First-principles data

ZnCo2O4 (space group Fd-3m); HSEsol; computed E_gap 3.95 eV; vs experiment: ZnCo2O4 (Fd-3m): optical gap 2.26 eV (film, optical transmission)
delafossite cuprous ferrite; revTPSS; computed E_gap 0.30 eV; vs experiment: band gap 1.15 eV (optical)
γ-CsPbI3 (space group Pnma), on the r2SCAN+rVV10 structure; B3LYP; computed E_gap 2.76 eV
russellite bismuth tungstate; vdW-DF2; computed E_gap 2.42 eV
orthorhombic lanthanum indate (space group Pnma), geometry optimized with r2SCAN; HISS; computed E_gap 5.19 eV
B3 beryllium telluride, geometry optimized with r2SCAN; G₀W₀@HSE06; computed E_gap 3.34 eV; vs experiment: band gap 2.8 eV
α-bismuth triborate (space group C2), geometry optimized with r2SCAN; HSE06, changed by as much as spin-orbit coupling changes the semilocal one; computed E_gap 4.86 eV; vs experiment: band gap 4.55 eV (single crystal)
Na3MoO4Cl (space group P4/nmm), on the r2SCAN structure; QSGW with the vertex; computed E_gap 8.21 eV
monoclinic CsSbSe2 (space group P21/c), cell and ions relaxed in r2SCAN+rVV10; mTASK; computed E_gap 2.28 eV
löllingite-type ruthenium diarsenide; PBE0; computed E_gap 1.59 eV; vs experiment: band gap 0.8 eV
tetragonal SrMg3SiN4 (space group I41/a); r²SCAN; computed E_gap 3.16 eV; vs experiment: band gap 3.9 eV
WOF4 (space group P-1); r2SCAN+D4; computed E_gap 4.92 eV
spinel cobalt chromite (space group Fd-3m); vdW-DF-cx; computed E_gap 0.34 eV; vs experiment: band gap 2.5 eV (single crystal, 10 K, optical conductivity onset from reflectivity)
9R-barium ruthenate; HSE06+D3; computed E_gap 1.42 eV
orthorhombic dicalcium germanide, geometry optimized with r2SCAN; LC-ωPBE; computed E_gap 4.47 eV
kotoite-type magnesium orthoborate; HSE06+D3; computed E_gap 7.52 eV